With GGA-PBEsol, we obtain for CdP2 (Pna21, no. 33) (uniaxial [010] strain of -0.5%) a lowest optical phonon at the zone centre (negative if imaginary) of 56.37 cm⁻¹, a mean electronic relative permittivity of 10.04 and a long-wavelength refractive index (mean over directions) of 3.168. Experimentally, unstrained CdP2 (P43212) has a refractive index of 3.281 (single crystal, at 632.8 nm, along c, 293 K). Experimentally, unstrained CdP2 (tetragonal) has an electronic permittivity of 8.1 (single crystal, in the basal plane, 300 K, infrared reflectivity oscillator fit).
Calculations on PbCd2ZnSe4 (Pm) (+2.4% biaxial strain in the (001) plane, other dimensions held) with HSE yield a lowest optical phonon at the zone centre (negative if imaginary) of 26.44 cm⁻¹.